First-principles data

Hg3ZnSeTe3 in Pmm2, +1.6% equibiaxial strain in (001); PET-OMAD-S (machine-learned potential) (remark: without LO-TO splitting); ω_max(Γ): 178 cm^-1
HfRuIrIn in F-43m; DFT (LDA); average DOS within approximately ±0.2 eV of the Fermi level: 0.118 states/eV per atom
CaFeS2O8 in C2/m; LAK (remark: doubtful: it includes the strain energy of another functional's geometry); enthalpy of formation: -2.03 eV atom⁻¹
La4P3Se in I4/mmm; DFT-r2SCAN; electron-phonon resistivity at 300 K: 24.0 micro-ohm cm
stannite Cu2HgGeS4, +0.5% equibiaxial strain in (110); DFT-PBEsol; strain energy per atom: 0.415 meV/atom; mean in-plane stress σ∥ (positive = tensile): 0.680 GPa
Ca4Ru in Pm-3m; PET-OMat-S (machine-learned potential); longitudinal sound speed in the polycrystalline material: 4.310 km s⁻¹; speed of sound (shear waves, polycrystal): 2.352 km s⁻¹; Debye temperature from elastic constants: 238.9 K
BeLi2SnS4 in I-4; DFT-r2SCAN; enthalpy of formation: -1.12 eV atom⁻¹
LiZn2InO4 in I-42m; DFT-r2SCAN (remark: without LO-TO splitting); ω_max(Γ): 587 cm^-1
Mg3PBr3 in Pm; vdW-DF2; enthalpy of formation: -1.45 eV atom⁻¹
Li2ZnBr2Cl2 in Cmm2; DFT-PBEsol; static εr: 5.1
BeCu2Br3Cl in Cm; DFT-PBEsol; harmonic average of the effective mass of holes over crystal directions: 1.204 m0; Hill shear modulus: 13.57 GPa; Young's modulus (Voigt–Reuss–Hill average): 35.45 GPa; frequency of the highest optical mode at Γ in the computed cell: 522.6 cm^-1; ΔE_mix vs. I-42m BeCu2Cl4 and I-42m BeCu2Br4: 2.471 meV/atom; Poisson's ratio (Voigt–Reuss–Hill average): 0.306
Al3BP3As in Pmm2, +1.5% biaxial strain in the (001) plane, other dimensions held; DFT-PBEsol; theoretical band gap Eg: 0.64 eV
CaPb2F6 in Immm; DFT-PBEsol (remark: without LO-TO splitting); ω_max(Γ): 333 cm^-1
SnTa2O6 in C2/c; DFT-r2SCAN; average distance from the Ta site to its 6 nearest neighbors: 2.004 Å
AgAl in P213; EAM (force field); lowest optical phonon frequency at Γ (imaginary shown as negative): 38.32 cm^-1
TaSi in Pnma, under uniaxial strain of -0.5% in the [001] direction; HSEsol+SOC; atomic volume: 14.8 Å³/atom
ordered In0.5Ga0.5Sb in Cm; DFT-PBEsol; compression modulus: 46 GPa
ZrSn2S5Se in P3m1, +0.8% equibiaxial strain in (0001); rVV10; strain energy per atom: 1.273 meV/atom; mean in-plane stress σ∥ (positive = tensile): 1.048 GPa
GaAl5P5As in Cm, under an applied pressure of 3 GPa; TASK; theoretical band gap Eg: 2.30 eV
Fr2PdH6 in Fm-3m; optB86b-vdW; enthalpy of formation: -0.21 eV atom⁻¹
WMo2S5Te in P3m1, +0.5% equibiaxial strain in (0001); r²SCAN+D3(BJ); lowest optical phonon frequency at Γ (imaginary shown as negative): 22.83 cm^-1
AgVO3 in R-3c; DFT-PBEsol; atomic volume: 10.3 Å³/atom; vs experiment: AgVO3 (C2/c): volume 14.08 Å³/atom (diffraction)
ordered Ge0.25Si0.75 in Cmcm; PET-OMat-S (machine-learned potential); atomic volume: 21.1 Å³/atom
K2AuBr4 in P4/mmm; optB88-vdW; atomic volume: 33.4 Å³/atom
LaScPt2 in Amm2; BEEF-vdW; average DOS within approximately ±0.2 eV of the Fermi level: 0.741 states/eV per atom; avg. Fermi velocity vF: 3.779 10⁵ m/s
TaPd5 in C2/m; DFT-PBEsol; Debye temperature from elastic constants: 349.6 K
ordered Mg0.5Zn0.5Se in Cm; DFT-r2SCAN; me*: 0.17 m0
RuIrGa2 in P4/mmm; LDA (VWN); average DOS within approximately ±0.2 eV of the Fermi level: 0.454 states/eV per atom; avg. Fermi velocity vF: 5.269 10⁵ m/s
Ge2SiC in P-4m2, under an applied pressure of 12 GPa; GFN1-xTB (tight binding); average DOS within approximately ±0.2 eV of the Fermi level: 0.092 states/eV per atom
LaMn2Ge2N in Cmmm, +2% (001) biaxial strain, out-of-plane dimension fixed; DFT-r2SCAN; total magnetic moment per atom: 0.00 μB/atom
AlPS2TeSe in P1, (1,1) superlattice; mTASK; harmonic average of the effective mass of holes over crystal directions: 0.996 m0
Mg4ScAg in P4/mmm; DFT-r2SCAN; enthalpy of formation: -0.09 eV atom⁻¹